Simulation summary

We ran PET-MAD-S 1.6 (machine-learned potential) on orthorhombic PtSiTi in Pnma (biaxially strained by +1% in the (010) plane) and found that its lowest optical phonon at the zone centre (negative if imaginary) is 70.93 cm⁻¹. We ran PET-OMat-S (machine-learned potential) on MgBi2TiS6 in R3 and found that its lowest optical phonon at the zone centre (negative if imaginary) is 56.20 cm⁻¹. When NbSiC2 in P3m1 is calculated with SevenNet-0 (machine-learned potential), the lowest optical phonon at the zone centre (negative if imaginary) is 66.97 cm⁻¹. We ran PET-MAD-S 1.6 (machine-learned potential) on tetragonal AgAl₃La in I4mm (keeping the LaCuAl₃ lattice) and found that its lowest optical phonon at the zone centre (negative if imaginary) is 90.25 cm⁻¹. We ran PBE+D3(BJ) on KCuH3 in I4/mcm (+3% biaxial strain in the (001) plane) and found that its lowest optical phonon at the zone centre (negative if imaginary) is 95.89 cm⁻¹. We ran PET-OMat-S (machine-learned potential) on MnPtIn in P63/mmc and found that its lowest optical phonon at the zone centre (negative if imaginary) is 34.67 cm⁻¹. We ran DFT (PBEsol) on half-Heusler AuMnSb (remark: not the ground state) and found that its lowest optical phonon at the zone centre (negative if imaginary) is 129.5 cm⁻¹. When a 2D sheet of GePTe₂Ti (strained +2% along both in-plane axes) is calculated with rev-vdW-DF2, the lowest optical phonon at the zone centre (negative if imaginary) is 31.13 cm⁻¹. When CdZnS2 in P-4m2 (at 1.5 GPa) is calculated with DFT (PBEsol), the lowest optical phonon at the zone centre (negative if imaginary) is 59.52 cm⁻¹, the mean electronic relative permittivity is 6.247 and the long-wavelength refractive index (mean over directions) is 2.499. When antiperovskite CTi₃Tl is calculated with DFT (PBEsol), the lowest optical phonon at the zone centre (negative if imaginary) is 143.9 cm⁻¹. When CuAu-ordered AlGaN₂ in P4̄m2 (uniaxial [001] strain of -3%, laterally clamped) is calculated with DFT (PBEsol), the lowest optical phonon at the zone centre (negative if imaginary) is 257.7 cm⁻¹ and the mean electronic relative permittivity is 5.124. Experiment gives Al0.5Ga0.5N (alloy, P63mc) an electronic permittivity of 4.4 (film, in the basal plane, infrared ellipsometry). We ran MEAM (force field) on orthorhombic CoFeNi₂ in Pmm2 and found that its lowest optical phonon at the zone centre (negative if imaginary) is 103.0 cm⁻¹. When hexagonal MoNi₆Si₆ in P6/mmm (biaxially strained by -1.2% in the (0001) plane) is calculated with DFT (PBE), the lowest optical phonon at the zone centre (negative if imaginary) is -68.24 cm⁻¹. When tetragonal CdMg₄O₅ in I4̄m2 (biaxially strained by -2.4% in the (001) plane) is calculated with DFT (PBEsol), the lowest optical phonon at the zone centre (negative if imaginary) is 71.10 cm⁻¹, the mean electronic relative permittivity is 3.557 and the long-wavelength refractive index (mean over directions) is 1.886. When NbMoN2 in R-3m is calculated with PET-OMAD-S (machine-learned potential) (remark: doubtful: it relaxed to a cell whose proportions differ from the given one's by over 8%), the lowest optical phonon at the zone centre (negative if imaginary) is -246.3 cm⁻¹. We ran MACE-MPA-0 (machine-learned potential) on orthorhombic Al₂Co in Cmcm (remark: doubtful: it relaxed to a cell whose proportions differ from the given one's by over 8%) and found that its lowest optical phonon at the zone centre (negative if imaginary) is 91.50 cm⁻¹. When rhombohedral CTiVW in R3m is calculated with PET-MAD-S 1.6 (machine-learned potential), the lowest optical phonon at the zone centre (negative if imaginary) is 102.2 cm⁻¹. When In3P2Sb in I-4m2 is calculated with TPSS, the lowest optical phonon at the zone centre (negative if imaginary) is 41.98 cm⁻¹. When CuPt-ordered AsGa₂P (keeping the Al₂PAs lattice) is calculated with DFT (PBEsol), the lowest optical phonon at the zone centre (negative if imaginary) is 69.68 cm⁻¹. When orthorhombic HfO₈Ti₃ in Immm is calculated with MACE-MPA-0 (machine-learned potential), the lowest optical phonon at the zone centre (negative if imaginary) is -127.7 cm⁻¹. We ran DFT-LDA on 1T-TiSe2 in P-3m1 (+1% biaxial strain in the (0001) plane) and found that its lowest optical phonon at the zone centre (negative if imaginary) is 143.7 cm⁻¹. When tetragonal CaO₆SrZr₂ in P4/mmm is calculated with rigid-ion Morse (force field), the lowest optical phonon at the zone centre (negative if imaginary) is -84.70 cm⁻¹. When Cs2MoCdF6 in Fm-3m is calculated with r2SCAN meta-GGA (remark: doubtful), the lowest optical phonon at the zone centre (negative if imaginary) is 63.02 cm⁻¹. We ran r2SCAN meta-GGA on cubic Laves phase Cu₂Mg and found that its lowest optical phonon at the zone centre (negative if imaginary) is 113.9 cm⁻¹. When matlockite (PbFCl) in P4/nmm is calculated with DFT (PBE), the lowest optical phonon at the zone centre (negative if imaginary) is 36.84 cm⁻¹, the mean electronic relative permittivity is 4.527, the long-wavelength refractive index (mean over directions) is 2.128 and the birefringence (extraordinary less ordinary index) is -0.132. When PbFCl (P4/nmm) is measured, the refractive index is 2.15 (single crystal, at 420 nm). When monoclinic Cd₂Hg₂SeTe₃ in Cm is calculated with Stillinger-Weber (force field), the lowest optical phonon at the zone centre (negative if imaginary) is 46.69 cm⁻¹. We ran DFT (PBEsol) on orthorhombic ReTa in Cmmm (+1% axial strain in the [010] direction) and found that its lowest optical phonon at the zone centre (negative if imaginary) is 142.3 cm⁻¹. We ran PBE+D3(BJ) on In3GaSe3S in P3m1 and found that its lowest optical phonon at the zone centre (negative if imaginary) is 18.59 cm⁻¹. We ran PET-MAD-S 1.6 (machine-learned potential) on wurtzite AlN in P63mc (+2% uniaxial strain along [11-20]) and found that its lowest optical phonon at the zone centre (negative if imaginary) is 248.7 cm⁻¹. When cubic As₂O₇Os₂ in Fd3̄m is calculated with SevenNet-0 (machine-learned potential), the lowest optical phonon at the zone centre (negative if imaginary) is -285.7 cm⁻¹. We ran PET-OMAD-S (machine-learned potential) on rhombohedral As₃Ga₇Sb₄ in R3m and found that its lowest optical phonon at the zone centre (negative if imaginary) is 27.72 cm⁻¹. When CdZn2O3 in I-4m2 is calculated with PET-MAD-S 1.6+D3(BJ) (machine-learned potential), the lowest optical phonon at the zone centre (negative if imaginary) is 77.93 cm⁻¹.